DFT results

PET-OMat-S (machine-learned potential) predicts that MoVTaP$_{3}$ [P3m1, trigonal] has a volume of 14.6 Å³ per atom.

DFT-LDA gives CuAl2-type CuIn2 [I4/mcm] a volume of 18.5 Å³ per atom.

DFT-LDA predicts that AuLuGe [P6$_{3}$mc, hexagonal] ((0001) biaxial strain, ε = +4.5%) has a volume of 20.1 Å³ per atom. Measurements on unstrained AuLuGe (P63mc) find a volume of 19.68 Å³/atom (diffraction).

DFT-LDA gives NaCl-type LiI a volume of 24.4 Å³ per atom. Experimentally, it has a volume of 27.00 Å³/atom (diffraction).